First-principles data

Within r2SCAN meta-GGA, ZnSiB2O6 (#3) is found to have a volume of 10.2 Å³/atom. Within r2SCAN meta-GGA, BiNbO4 (I41/a) is found to have a volume of 13.4 Å³/atom. Experiment gives BiNbO4 (P-1) a volume of 13.55 Å³/atom (diffraction). Within DFT (PBEsol), ThPd2Si2 (#139) is found to have a volume of 17.4 Å³/atom. Y2SnSbTe2 (#115) was studied in r2SCAN+rVV10, where its volume equals 27.8 Å³/atom.